DFT results

Ni3In2Te2 (nickel indium telluride) in R-3m
functional: r2SCAN
Ni 3d partial density of states at the Fermi level per eV per Ni atom: 0.68
In 5s partial density of states at the Fermi level per eV per In atom: 0.13
In 5p partial density of states at the Fermi level per eV per In atom: 0.19
Te 5s partial density of states at the Fermi level per eV per Te atom: 0.008
Te 5p partial density of states at the Fermi level per eV per Te atom: 0.31

Bi2P4O13 in C2/c
functional: r2SCAN shifted to the HSE06 gap + spin-orbit coupling
absorption threshold for vertical transitions at α = 1 μm⁻¹: 5.41 eV
computed E_onset − Eg: 0.08 eV
absorption threshold for vertical transitions at α = 10 μm⁻¹: 5.49 eV
α_dir(589 nm): 0.00 per μm
maximum theoretical PV efficiency for a 0.5-micrometer-thick absorber (direct absorption only): 0.0 %

intermetallic Ag2ZnAl2 in C2/c
functional: r2SCAN
interband part of Im ε(ω) at a photon energy of 0.5 eV: 50
interband part of Im ε(ω) at a photon energy of 0.75 eV: 32
interband part of Im ε(ω) at a photon energy of 1 eV: 27
interband part of Im ε(ω) at a photon energy of 1.25 eV: 29
interband part of Im ε(ω) at a photon energy of 1.5 eV: 39
interband part of Im ε(ω) at a photon energy of 2 eV: 38

La2CuS4 in P21/m
functional: r2SCAN
average volume per atom: 22.0 Å3/atom
observed: La2CuS4 (P21/c): volume = 21.90 Å³/atom (diffraction)

intermetallic WMoRhPt in Pmmm
functional: r2SCAN
mean Bader charge on tungsten atoms: 0.79 e
mean Bader charge on molybdenum atoms: 0.73 e
mean Bader charge on rhodium atoms: -0.49 e
mean Bader charge on platinum atoms: -1.03 e

Cr2SeSBr2 in Pmm2
functional: r2SCAN+rVV10
average volume per atom: 22.9 Å3/atom

La2ScGe2 (lanthanum scandium germanide) in P4/mbm
functional: r2SCAN
average spin moment per Sc atom including induced moments: 0.57 Bohr magnetons

C16H12CdN6O4 in C2/c
functional: r2SCAN+rVV10
N 2p electron count per atom (filled states): 3.4
band center ε_2p − E_VBM of occupied N states: -4.97 eV
H 1s electron count per atom (filled states): 0.6
band center ε_1s − E_VBM of occupied H states: -6.24 eV

intermetallic VCrGa in P3m1
functional: r2SCAN
net magnetic moment μ: 0.00 Bohr magnetons per atom

Ta6CN2 in P-31m
functional: r2SCAN
mean Bader charge on tantalum atoms: 0.98 e
mean Bader charge on carbon atoms: -2.11 e
mean Bader charge on nitrogen atoms: -1.87 e

CuSb2Xe2F16 in P21/c
functional: r2SCAN+rVV10
magnetization: 0.034 T

CsTl(SeO4)2 in R-3
functional: r2SCAN
average volume per atom: 17.7 Å3/atom

intermetallic CaPtZnGa2 in Imm2
functional: r2SCAN
size of the Zn NMR quadrupolar coupling CQ: 7.84 MHz
maximum zinc nuclear quadrupole resonance (NQR) frequency: 2.29 MHz

Rb2Cr2O(AsO4)2 in Pnma
functional: r2SCAN+U
ΔHf: -1.99 eV atom⁻¹

Zr5VSb2 (zirconium vanadium antimonide) in I4/mcm
functional: r2SCAN
resistivity × MFP, worst axis: 34.1 ×10⁻¹⁶ Ω m²

intermetallic CaYPt2 in P4/mmm
functional: r2SCAN
L* value: 82
a* (CIELAB colour): 1
CIE 1976 b* coordinate: 14
C* (CIELAB color): 14

ZnGa2Se2S2 in P1
functional: r2SCAN
bulk modulus: 48 GPa

Li2UCl6 in P-31c
functional: r2SCAN+rVV10
mean Bader charge on lithium atoms: 0.91 e
mean Bader charge on uranium atoms: 2.39 e
mean Bader charge on chlorine atoms: -0.70 e

MgSnTeO6 in P-31c
functional: r2SCAN
energy separation between the two highest valence bands: 0.00 eV

intermetallic La2Zn2In in Cmmm
functional: r2SCAN
relative change in magnetic moment per unit volumetric strain, (dM/M)/(dV/V): 4.50
hydrostatic bulk modulus: 49.9 GPa

C12H7Br2N in P21
functional: r2SCAN+rVV10
Br 4p electron count per atom (filled states): 5.0
band center ε_4p − E_VBM of occupied Br states: -2.75 eV

Nb2VRu5B2 (niobium vanadium ruthenium boride) in P4/mbm, 99Ru Mössbauer spectrum
functional: r2SCAN
site-averaged isomer shift δIS (rel. to Ru metal): -0.07 mm/s

Sr3ZnO4 (strontium zinc oxide) in Cmmm
functional: r2SCAN
electron effective mass me* along the c direction: 0.30 m₀
electron effective mass me* along the a direction: 0.36 m₀
electron effective mass along b: 0.40 m₀

Ba(SeH)F in Amm2
functional: HSE06
computed bandgap energy: 3.78 eV

intermetallic ScCrMn in I212121
functional: r2SCAN
size of the Cr NMR quadrupolar coupling CQ: 6.24 MHz
maximum chromium nuclear quadrupole resonance (NQR) frequency: 3.51 MHz
manganese electric field gradient (Vzz): -3.20 ×10²¹ V/m²
(Vxx − Vyy)/Vzz at the Mn site: 0.27
size of the Mn NMR quadrupolar coupling CQ: 25.5 MHz
maximum manganese nuclear quadrupole resonance (NQR) frequency: 7.55 MHz

C7H6ClN5Zn in Cc
functional: r2SCAN+rVV10
mean Bader atomic volume of zinc: 11.5 Å³
mean Bader atomic volume of carbon: 9.7 Å³
mean Bader atomic volume of nitrogen: 13.8 Å³
mean Bader atomic volume of hydrogen: 6.6 Å³
mean Bader atomic volume of chlorine: 35.0 Å³

intermetallic Ba4Ag2Au5 in P2/m
functional: r2SCAN
mean Bader atomic volume of barium: 27.5 Å³
mean Bader atomic volume of silver: 27.6 Å³
mean Bader atomic volume of gold: 33.3 Å³

NaMgScCl6 (sodium magnesium scandium chloride) in P-31c
functional: r2SCAN+rVV10
bulk modulus: 28 GPa

intermetallic Y2Ni2Ga in C2/c
functional: r2SCAN
L* value: 79
a* (CIELAB colour): 2
CIE 1976 b* coordinate: 1
C* (CIELAB color): 3

intermetallic ScZnSn2 in P4/mmm
functional: r2SCAN
width of the energy range where the principal components of Re ε differ in sign: 0.00 eV
mean ε2 over 800–2500 nm (interband only, no Drude term): 48

Zr2TiNi in P4mm
functional: r2SCAN
titanium electric field gradient (Vzz): 2.25 ×10²¹ V/m²
(Vxx − Vyy)/Vzz at the Ti site: 0.00
size of the Ti NMR quadrupolar coupling CQ: 13.4 MHz
maximum titanium nuclear quadrupole resonance (NQR) frequency: 2.87 MHz
nickel electric field gradient (Vzz): -2.11 ×10²¹ V/m²
(Vxx − Vyy)/Vzz at the Ni site: 0.00

In2SnSbTe4 in P2/m
functional: r2SCAN+rVV10
elastic tensor component C44: 36.5 GPa
elastic tensor component C55: 35.9 GPa
elastic tensor component C66: 23.9 GPa
elastic tensor component C15: -16.7 GPa
elastic tensor component C25: 17.0 GPa
elastic tensor component C35: -0.7 GPa